{"compound": "rhombohedral ordered Cd0.4Zn0.6S0.6Se0.4", "space_group": "No. 160", "method": "HISS+SOC", "calculated band gap E_g [eV]": 2.04}
{"compound": "hexagonal AlSb", "space_group": "No. 194", "system": "(0001) plane strained biaxially by -2%", "expt.": "unstrained AlSb (F-43m): band gap 1.63 eV (300 K, bulk)", "method": "PBEsol", "calculated band gap E_g [eV]": 0.00}
{"compound": "tetragonal Pt2AuAg3", "space_group": "No. 123", "system": "at 3 GPa", "method": "HSE06", "calculated band gap E_g [eV]": 0.00}
{"compound": "orthorhombic Rb2ZnO2", "space_group": "No. 72", "system": "lattice fixed to that of K2ZnO2", "method": "r2SCAN", "calculated band gap E_g [eV]": 3.15}
{"compound": "rhombohedral HfNbC", "space_group": "No. 160", "method": "HISS+SOC", "calculated band gap E_g [eV]": 0.00}
{"compound": "monoclinic SrLi2GeS2Se2", "space_group": "No. 5", "system": "(001) plane strained biaxially by -2%", "method": "rev-vdW-DF2", "calculated band gap E_g [eV]": 1.62}
{"compound": "γ-InSe", "space_group": "No. 160", "expt.": "band gap 1.35 eV (at an unstated temperature, from exciton peaks in transmission)", "method": "HSE06+D3(BJ)", "calculated band gap E_g [eV]": 1.15}
{"compound": "Sr2OPo", "space_group": "P4/nmm", "method": "RS-DDH", "calculated band gap E_g [eV]": 2.96}